First-principles data

BLYP run on Li2Mg (space group Cmcm), (100) surface, 9.8 Å film finished: density of states within about 0.4 eV of the Fermi level = 0.517 states/eV per atom
rSCAN run on trigonal In3Al2GaN6 (space group P31m) finished: hole mass (harmonic mean over directions) = 0.434 m_e
LDA run on chalcopyrite cadmium silicon arsenide, In at the Cd position, 1 of 8 replaced (remark: doubtful: it includes the strain energy of another functional's geometry) finished: substitution energy = 0.7 eV
RPBE run on rock-salt nickel hydride finished: density of states within about 0.4 eV of the Fermi level = 0.554 states/eV per atom
PET-MAD-S 1.6 (machine-learned potential) run on InGaAlSb2As (space group Pm), neutral Sb-on-Ga antisite (site 1 of 2), 24-atom cell, from the pure elements finished: formation energy = 1.8 eV
r²SCAN run on tetragonal Ti2Mo2CN (space group I-4m2), neutral vacancy on the Ti sublattice, 30-site supercell, all Δμ = 0 relative to the elemental phases (remark: doubtful: it includes the strain energy of another functional's geometry) finished: formation energy = 3.3 eV
PBEsol run on LiNbO3-type ZnGeO3 (space group R3c), neutral Zn vacancy, 40-atom cell finished: mean outward shift of the defect site's first shell of neighbours = 0.075 Å, largest shift of a host atom = 0.120 Å
PBE+D3(BJ) run on Ta2ZnS4 (space group P-3m1) finished: lattice constant a = 3.360 Å, lattice constant c = 12.06 Å
PBEsol run on tetragonal HZO (space group P-42_1m), (0 0 1) surface plane, 6.4 Å thin film finished: electron affinity = 2.4 eV
PBEsol run on tetragonal Co2NiSi6 (space group I4/mmm), (1 0 0) surface plane, 5.6 Å thin film (remark: doubtful: the cells may differ in a second way, such as a distortion that only some of them made, so their differences needn't come from the stated change) finished: density of states within about 0.2 eV of the Fermi level = 0.437 states/eV per atom
LDA run on Ag3Ir (space group Pm-3m) (remark: doubtful: it includes the strain energy of another functional's geometry) finished: energy of mixing from Ir and Ag in the Fm-3m structure = 411.1 meV/atom
PBEsol run on hexagonal TiMo3N4 (space group P6_3/mmc) finished: density of states within about 0.4 eV of the Fermi level = 0.449 states/eV per atom
LDA run on rhombohedral CoAl3 (space group R-3m), (11-20) surface plane, 7.0 Å thin film (remark: doubtful: it includes the strain energy of another functional's geometry) finished: surface energy = 1.8 J/m2
PBEsol run on trigonal Cd2PI (space group P3m1), (11-20) surface plane, 10.9 Å thin film finished: surface energy = 0.3 J/m2
PBE0@PBE run on monoclinic In2Al3Sb5 (space group Cm), neutral In-on-Al antisite (site 1 of 3), 30 atoms per supercell finished: calculated widest gap near the Fermi level = 1.466 eV, calculated gap between filled and empty levels = 1.466 eV
r2SCAN+D3(BJ) run on SnPt2S2Se4 (space group C2) finished: hole mass (harmonic mean over directions) = 0.689 m_e
PBE0 run on beta-silicon nitride (space group P6_3/m), Ge at the N position (site 1 of 2), 1 of 16 replaced finished: calculated gap between filled and empty levels = 0.000 eV
PBEsol run on trigonal ZrWC (space group P3m1), Mn at the Zr position, 1 of 9 replaced (remark: doubtful: it includes the strain energy of another functional's geometry) finished: substitution energy = 1.5 eV
GFN1-xTB (tight binding) run on monoclinic Ga7AlSbP2As5 (space group Pm) finished: volume = 24 Å³/atom
PBE run on orthorhombic Mg2ZnO3 (space group Immm), (0 0 1) surface plane, 18.2 Å thin film finished: ionization energy = 4.4 eV
r²SCAN run on rhombohedral IGZO (space group R3m), (11-20) surface plane, 8.2 Å thin film finished: surface energy = 1.2 J/m2
LDA run on trigonal TaTi2Si3C6 (space group P3m1), N at the C position (site 5 of 6), x_N = 16.7% (remark: doubtful) finished: density of states within about 0.4 eV of the Fermi level = 0.193 states/eV per atom
PBE run on Ta2NbCN2 (space group Amm2) finished: lattice constant a = 2.929 Å, lattice constant b = 9.226 Å, lattice constant c = 5.227 Å, density = 11.63 g/cm³, mean distance to the nearest neighbour = 2.105 Å, mean distance from Nb to its 3 nearest neighbours = 2.067 Å
PET-OMat-S (machine-learned potential) run on PbGeSSe (space group Pmn21) finished: formation energy = -0.4 eV/atom
PBEsol run on hexagonal BaAlBO3F2 (space group P-62c), La at the Ba position, 1 of 6 replaced (remark: doubtful: the moment doesn't fit the electron count, so bands are partly filled on this k-mesh) finished: net spin moment of the cell = 0.778 μB, largest spin moment on one atom = 0.405 μB
WC run on VNbCN (space group P3m1), under -1.5% of biaxial strain in the (0001) plane finished: density of states within about 0.4 eV of the Fermi level = 0.466 states/eV per atom
r²SCAN run on half-Heusler ScNiSb (space group F-43m) (remark: doubtful: it includes the strain energy of another functional's geometry) finished: formation energy = -1.0 eV/atom
PBE run on cubic aluminum (space group Fm-3m), (0 0 1) surface plane, 4.0 Å thin film finished: mean distance to the nearest neighbour = 2.858 Å, distance between the film's outermost nuclei = 2.144 Å, shortest distance between two atoms = 2.858 Å
PBEsol run on tellurium-I, (10-11) surface plane, 12.8 Å thin film finished: calculated band gap = 0.0 eV; vs experiment: bulk Te (P3121): band gap = 0.33 eV
PBE run on orthorhombic InAl3As2Sb2 (space group Pmm2) finished: transverse speed of sound in a polycrystal = 2.636 km/s, elastic Debye temperature = 286.7 K
PBE0@PBE run on BiSbSe2Te (space group C2/m) finished: calculated band gap = 1.1 eV; vs experiment: BiSbSe2Te (phase not stated): band gap = 0.3 eV (single crystal, approximate, bulk gap of topological insulator)
HSE06@PBE run on tetragonal Ga2AlPAs2 (space group I-4m2), (1 0 0) surface plane, 4.0 Å thin film finished: calculated smallest direct gap = 2.427 eV